HfVTi2N4 (Pmm2) by r2SCAN+D3(BJ)+SOC => density of states within about 0.2 eV of the Fermi level 0.531 states/eV per atom
cubic Hg$_3$I$_2$Te$_2$ (I2$_1$3, no. 199) by B3LYP => calculated smallest direct gap 2.848 eV; vs lab value: Hg3I2Te2 (C2/c): band gap = 1.93 eV (direct)
rhombohedral CaO$_6$TiY$_2$ (R3, no. 146) by DFT (r2SCAN) => density 4.563 g/cm³, mean distance to the nearest neighbour 2.063 Å, lattice constant a 5.595 Å, lattice constant c 14.57 Å, mean distance from the Y site to its 6 nearest neighbours 2.287 Å
hexagonal GaLaNi (P$\bar{6}$m2, no. 187) by DFT-PBEsol => volume 21 Å³ per atom; vs lab value: GaLaNi (P21/c): volume = 20.64 Å³/atom (diffraction)
monoclinic CrFeMn$_2$Zr$_2$ (C2/m, no. 12) by PBEsol+DMFT => largest lasting moment of a d shell in the paramagnet 1.661 μB, largest instantaneous moment of a d shell 2.621 μB, mass enhancement of the quasiparticles 2.629
AgLa3Y2 (P4/mmm) by SevenNet-0 (machine-learned potential) (remark: without LO-TO splitting) => highest zone-center phonon 99 cm⁻¹
rhombohedral RaSSrTe (R3m, no. 160), +3% uniaxial strain along [0001] by hybrid DFT (HSE06) => calculated band gap 2.4 eV
orthorhombic AgRh$_2$V (Ama2, no. 40) by r2SCAN+D3(BJ)-ATM+SOC => calculated band gap 0.0 eV
hexagonal BiK$_3$ (P6$_3$/mmc, no. 194) by DFT-PBEsol => density 3.070 g/cm³, mean distance to the nearest neighbour 3.569 Å, lattice constant a 6.122 Å, lattice constant c 10.88 Å, mean distance from the Bi site to its 11 nearest neighbours 3.791 Å; vs lab value: density = 2.98 g/cm³ (hexagonal, calculated (X-ray) density), a = 6.178, c = 10.933 Å (Na3As type)
NaLu2NbO6 (R3) by SOGGA (remark: doubtful: it includes the strain energy of another functional's geometry) => formation energy -3.0 eV per atom
cubic NiPdSiTi (F$\bar{4}$3m, no. 216) by MACE-MPA-0 (machine-learned potential) => volume 13 Å³ per atom
HgZn4Se2Te3 (R3m) by hybrid DFT (HSE06) (remark: without LO-TO splitting) => highest zone-center phonon 227 cm⁻¹
TaAg (P4/mmm) by DFT (r2SCAN) => formation energy 0.4 eV per atom
tetragonal C$_2$Y, +1% biaxial strain in the (001) plane by DFT (r2SCAN) => density of states within about 0.2 eV of the Fermi level 0.248 states/eV per atom, mean Fermi velocity 9.508 10⁵ m/s, energy relative to the unstrained cell 2.232 meV/atom, mean in-plane stress, positive in tension 2.508 GPa
Ba2Pd2SiGe5 (Amm2), +1.2% shear strain between [010] and [100] by hybrid DFT (HSE06) => density of states within about 0.2 eV of the Fermi level 0.307 states/eV per atom, energy relative to the unstrained cell 0.172 meV/atom, shear stress 0.246 GPa
triclinic ordered Sn$_{0.5}$Si$_{0.5}$C$_2$ (P1, no. 1) by DFT (r2SCAN) (remark: doubtful: the cells may differ in a second way, such as a distortion that only some of them made, so their differences needn't come from the stated change) => density of states within about 0.4 eV of the Fermi level 0.149 states/eV per atom
orthorhombic CdIn$_3$Rh$_2$ (Fmmm, no. 69) by DFT (r2SCAN) (remark: doubtful: the reference from which the result counts may be unsound) => energy of mixing from RhIn2 and RhCd2 in the I4/mcm structure -48.26 meV/atom
NaLuAs2O7 (C2) by mBEEF => volume 14 Å³ per atom
tetragonal Ag$_3$AuTi$_2$ (P4mm, no. 99) by HSEsol => largest spin moment on one atom 0.551 μB
monoclinic Mg$_3$N$_6$Ti$_2$Zr (C2/m, no. 12) by DFT-PBEsol => formation energy -1.4 eV per atom
rhombohedral B$_3$Mo (R$\bar{3}$m, no. 166) by r2SCAN+SOC => volume 9 Å³ per atom
cubic Hf$_3$MgP$_4$ (Pm$\bar{3}$m, no. 221) by hybrid DFT (HSE06) => volume 18 Å³ per atom
Sc3S2 (R-3m) by HISS => density of states within about 0.2 eV of the Fermi level 0.526 states/eV per atom
tetragonal Ag$_2$AsNi$_2$P (P4mm, no. 99) by DFT (r2SCAN) => density of states within about 0.2 eV of the Fermi level 0.688 states/eV per atom, Drude plasma energy (mean over directions) 5.326 eV, Drude plasma energy (in the basal plane) 5.691 eV, Drude plasma energy (along c) 4.508 eV, resistivity times mean free path, ρλ (mean over directions) 8.907 10⁻¹⁶ Ω m², resistivity times mean free path, ρλ (in the basal plane) 7.930 10⁻¹⁶ Ω m²